AuSbPF (P3m1) by PET-MAD-S 1.6 (machine-learned potential) (remark: doubtful: it includes the strain energy of another functional's geometry) → formation energy per atom -0.4 eV/atom
Na₆MnAs₄ (P6₃mc) by DFT (PBE) → cell parameter a 9.413 angstrom, unit-cell edge length c 7.146 angstrom
HfMoN2 (P-6m2), -4.5% biaxial strain in the (0001) plane by DFT (PBE) → electronic DOS in a window of about ±0.2 eV centered on the Fermi energy 0.349 states/eV per atom, ⟨vF⟩ 5.033 10⁵ m/s, elastic strain energy 101.5 meV per atom, average in-plane stress (σxx + σyy)/2 (tensile > 0) -30.16 GPa
NaBiZr₂O₆ (R3) by DFT (PBEsol) → volume 14 Å3/atom
PbSnS2 (R-3m) by TASK → calculated E_gap 0.6 eV [experimental value: PbSnS2 (Pnma): optical gap = 1.05 eV]
ErSmMn3Co14 (R3m) by DFT (PBE) → formation energy per atom -0.1 eV/atom
ordered WS₀.₅Se₁.₅ (P3m1) by r2SCAN+D3(BJ) → volume 20 Å3/atom
galena (PbS) (Fm-3m) by PBE0 → calculated lowest direct band-gap energy E_dir 1.446 eV [experimental value: smallest direct gap = 0.41 eV (rocksalt, 300 K, direct)]
Li₉Si₄ (P6₃/mmc), in the Li₉Ge₄ lattice by RPBE → electronic DOS in a window of about ±0.4 eV centered on the Fermi energy 0.216 states/eV per atom
Ta₆AlSi (Pm-3) by DFT (PBE) → volume 17 Å3/atom
ordered W₀.₆Mo₀.₄N (P-6m2) by DFT (LDA) (remark: doubtful: it includes the strain energy of another functional's geometry) → formation energy per atom -0.8 eV/atom
YIn2AlN4 (I-4m2), on the lattice of YSc2AlN4 by DFT (LDA) → calculated E_gap 0.2 eV
CdPbS₂ (R3m) by DFT (PBE) → lowest q = 0 optical phonon frequency ν_opt (minus sign if imaginary) 22.97 cm⁻¹
Ba₃SnTa₂O₉ (P6₃/mmc) by MACE-MPA-0 (machine-learned potential) (remark: without LO-TO splitting) → highest Γ-point phonon frequency 793 cm⁻¹
hexagonal GaTe (P6₃/mmc) by DFT (LDA) → formation energy per atom -0.3 eV/atom [experimental value: GaTe (C2/m): formation enthalpy = -78 kJ/mol (298 K, calorimetry)]
Ce₂CuS₄ (I4/mmm) by DFT (PBEsol) → volume 20 Å3/atom
MgMnSSe (Pmm2), in the MgZnSSe lattice by TPSS → largest local magnetic moment (spin contribution) 4.334 μB
Ge₇SeTe₆ (R3), (0001) plane strained biaxially by -3.6% by DFT (PBEsol) (remark: doubtful: it relaxed to a cell whose proportions differ from the given one's by over 8%) → volume 25 Å3/atom
Y3PbC (Pm-3m) by DFT (PBE) → volume 24 Å3/atom
NaO (P-62m), -1.6% biaxial strain in the (11-20) plane by MACE-MPA-0 (machine-learned potential) → volume 13 Å3/atom [experimental value: unstrained NaO (P-62m): volume = 12.40 Å³/atom (diffraction)]
Sr₂NbTiO₆ (I4/m) by DFT (r2SCAN) → formation energy per atom -3.3 eV/atom
AuBiH₄ (Cmmm) by rev-vdW-DF2 → volume 13 Å3/atom
Ga₃Al₃NAs₅ (Pmm2), (001) plane strained biaxially by +1.6% by GFN1-xTB (tight binding) → elastic strain energy 2.917 meV per atom, average in-plane stress (σxx + σyy)/2 (tensile > 0) 1.379 GPa
ordered Hf₀.₅Zr₀.₅N (P4/mmm), uniaxial [100] strain of -2% by SevenNet-0 (machine-learned potential) → lowest q = 0 optical phonon frequency ν_opt (minus sign if imaginary) -68.33 cm⁻¹
MnFe₂Co (C2/m), under uniaxial strain of -3.6% in the [100] direction, other dimensions fixed by DFT (PBE) → magnetization M 2.0 μB per atom
Cr₄Ti₂Si₅ (Ibam) by DFT (PBE) → cell parameter a 7.423 angstrom, b lattice parameter 15.76 angstrom, unit-cell edge length c 4.792 angstrom
CuGaSn (I4mm) by SCAN (remark: doubtful: it includes the strain energy of another functional's geometry) → formation energy per atom 0.2 eV/atom
ordered WS₁.₇₅Se₀.₂₅ (P3m1), (0001) plane strained biaxially by -1% by GFN1-xTB (tight binding) → harmonic mean of the directional hole effective masses 0.814 m0, elastic strain energy 2.575 meV per atom, average in-plane stress (σxx + σyy)/2 (tensile > 0) -2.440 GPa
HgS (P3₁21), 4 GPa by DFT (PBEsol) → volume 20 Å3/atom [experimental value: HgS (P3221) at ambient pressure: volume = 23.55 Å³/atom (diffraction)]
ordered Ba₀.₈Ca₀.₂O (I4/mmm), (100) plane strained biaxially by -0.8% by PET-OMat-S+D3(BJ) (machine-learned potential) → volume 20 Å3/atom
orthorhombic perovskite SrNbO₃, applied [010]–[100] shear of +2.4% by DFT (PBE) → mean nearest-neighbour (NN) spacing 2.165 angstrom, minimum first-shell coordination distance d_min of Sr 2.681 angstrom, distance from strontium to the furthest atom in its first coordination sphere 3.157 angstrom
HfMo₃N₄ (P2/m), applied [001]–[010] shear of +6.75% by DFT (r2SCAN) → electronic DOS in a window of about ±0.2 eV centered on the Fermi energy 0.409 states/eV per atom, elastic strain energy 35.69 meV per atom, shearing stress (τ) 16.19 GPa